Simulation summary

Compound & Space group & Case & Method & Result & expt. \\
\hline
β-silicon nitride & No. 176 & - & r2SCAN+rVV10 with independent particles and HSE06's gap & independent-particle electronic dielectric constant 3.83; Abbe number 55.1; polarization anisotropy of the absorption onset 0.29 eV; linear absorption coefficient at a wavelength of 589 nm 0.00 per μm & electronic permittivity 4 \\
Li$_8$Ta$_2$O$_5$F$_4$ & No. 10 & - & r2SCAN+rVV10 with independent particles and HSE06's gap & independent-particle electronic dielectric constant 4.38; Abbe number 8.5; polarization anisotropy of the absorption onset 2.46 eV; maximum theoretical power conversion efficiency (PCE) of a solar absorber layer 500 nm thick 5.6 %; linear absorption coefficient at a wavelength of 589 nm 0.00 per μm & - \\
SrSnSeS & No. 25 & gap: own, wavelength: 589, thickness: 500 & r2SCAN with independent particles and r2SCAN+rVV10's gap & independent-particle electronic dielectric constant 12.03 & - \\
strontium zinc oxide & No. 63 & - & an independent-particle absorption spectrum (r2SCAN, shifted to HSE06's gap) & independent-particle electronic dielectric constant 3.41; static birefringence Δn (IPA) 0.098; static refractive index in the independent-particle approximation 1.85; Abbe number 26.1; polarization anisotropy of the absorption onset 1.41 eV; calculated blueshift of the optical absorption onset from the electronic band gap 1.13 eV & - \\
MgAl2S4 & R-3m & - & r2SCAN+rVV10 with independent particles and HSE06's gap & independent-particle electronic dielectric constant 4.73; Abbe number 23.5; polarization anisotropy of the absorption onset 0.29 eV; maximum theoretical power conversion efficiency (PCE) of a solar absorber layer 500 nm thick 0.8 %; linear absorption coefficient at a wavelength of 589 nm 0.00 per μm & - \\
Ba$_2$TiSnO$_6$ & No. 38 & - & r2SCAN with independent particles and G0W0's gap & independent-particle electronic dielectric constant 4.21; Abbe number 32.8; polarization anisotropy of the absorption onset 0.25 eV; linear absorption coefficient at a wavelength of 230 nm 12.66 per μm & - \\
hexagonal Na3Sb & P63/mmc & - & r2SCAN with independent particles and r2SCAN's gap & independent-particle electronic dielectric constant 7.58; polarization anisotropy of the absorption onset 0.23 eV & - \\
NaCuHfS$_3$ & No. 63 & - & r2SCAN+rVV10 with independent particles and HSE06's gap & independent-particle electronic dielectric constant 7.20; polarization anisotropy of the absorption onset 1.01 eV; maximum theoretical power conversion efficiency (PCE) of a solar absorber layer 500 nm thick 26.6 %; linear absorption coefficient at a wavelength of 589 nm 2.52 per μm & - \\
MgTeCl$_6$ & No. 163 & - & r2SCAN+rVV10 with independent particles and G0W0's gap & independent-particle electronic dielectric constant 3.96; Abbe number 20.7; polarization anisotropy of the absorption onset 0.00 eV; maximum theoretical power conversion efficiency (PCE) of a solar absorber layer 500 nm thick 0.0 % & - \\
BaGaGeH & No. 156 & - & r2SCAN with independent particles and r2SCAN's gap & independent-particle electronic dielectric constant 15.67; polarization anisotropy of the absorption onset 0.69 eV & - \\
Pd$_2$SBr$_2$ & No. 141 & - & an independent-particle absorption spectrum (r2SCAN+rVV10, shifted to HSE06's gap) & independent-particle electronic dielectric constant 6.07; polarization anisotropy of the absorption onset 0.17 eV; calculated blueshift of the optical absorption onset from the electronic band gap 0.39 eV & - \\
Cd$_2$WS$_4$Br$_2$ & No. 8 & - & r2SCAN+rVV10 with independent particles and HSE06's gap & independent-particle electronic dielectric constant 6.69; polarization anisotropy of the absorption onset 0.31 eV; maximum theoretical power conversion efficiency (PCE) of a solar absorber layer 500 nm thick 17.4 %; linear absorption coefficient at a wavelength of 589 nm 0.00 per μm & - \\
Hg$_2$Sb$_4$O$_5$Br$_4$ & No. 14 & - & r2SCAN with independent particles and HSE06's gap & independent-particle electronic dielectric constant 4.63; Abbe number 12.4; polarization anisotropy of the absorption onset 0.15 eV; maximum theoretical power conversion efficiency (PCE) of a solar absorber layer 500 nm thick 1.6 % & - \\
mixed-valence perovskite CsAuCl$_3$ & - & - & r2SCAN+rVV10 with independent particles and HSE06's gap & independent-particle electronic dielectric constant 8.54; polarization anisotropy of the absorption onset 0.82 eV & - \\
cubic antiperovskite trisodium oxybromide & - & - & r2SCAN+rVV10 with independent particles and r2SCAN+rVV10's gap & independent-particle electronic dielectric constant 3.05; polarization anisotropy of the absorption onset 0.00 eV & - \\
SrHgTi$_2$O$_6$ & No. 146 & - & r2SCAN with independent particles and HSE06's gap & independent-particle electronic dielectric constant 5.71; Abbe number 14.8; polarization anisotropy of the absorption onset 0.07 eV; maximum theoretical power conversion efficiency (PCE) of a solar absorber layer 500 nm thick 2.0 %; linear absorption coefficient at a wavelength of 589 nm 0.00 per μm & - \\
Ge$_2$ON$_2$ & No. 36 & gap: HSE06, wavelength: 589, thickness: 500 & r2SCAN+rVV10 with independent particles and HSE06's gap & independent-particle electronic dielectric constant 3.62 & - \\
GaTeI & No. 58 & gap: own, wavelength: 589, thickness: 500 & r2SCAN+rVV10 with independent particles and r2SCAN+rVV10's gap & independent-particle electronic dielectric constant 7.46 & - \\
Hg$_2$Mo$_2$O$_7$ & No. 2 & - & r2SCAN with independent particles and HSE06's gap & independent-particle electronic dielectric constant 5.27; Abbe number 11.9; polarization anisotropy of the absorption onset 0.23 eV; linear absorption coefficient at a wavelength of 589 nm 0.00 per μm & - \\
Mg2CdMoO6 & R3 & - & r2SCAN with independent particles and HSE06's gap & independent-particle electronic dielectric constant 4.97; Abbe number 13.3; polarization anisotropy of the absorption onset 0.00 eV; maximum theoretical power conversion efficiency (PCE) of a solar absorber layer 500 nm thick 0.5 %; linear absorption coefficient at a wavelength of 589 nm 0.00 per μm & - \\
KBOC & No. 160 & gap: HSE06, wavelength: 532, thickness: 500 & r2SCAN with independent particles and HSE06's gap & independent-particle electronic dielectric constant 2.44 & - \\
Ba$_3$In$_2$O$_6$ & No. 139 & - & r2SCAN with independent particles and G0W0's gap & independent-particle electronic dielectric constant 3.90 & - \\
calcium orthostannate & No. 55 & gap: HSE06, wavelength: 589, thickness: 500 & r2SCAN with independent particles and HSE06's gap & independent-particle electronic dielectric constant 3.48 & - \\
In$_3$SnPS$_3$ & No. 156 & - & an independent-particle absorption spectrum (r2SCAN, shifted to HSE06's gap) & independent-particle electronic dielectric constant 8.15; calculated blueshift of the optical absorption onset from the electronic band gap 0.07 eV & - \\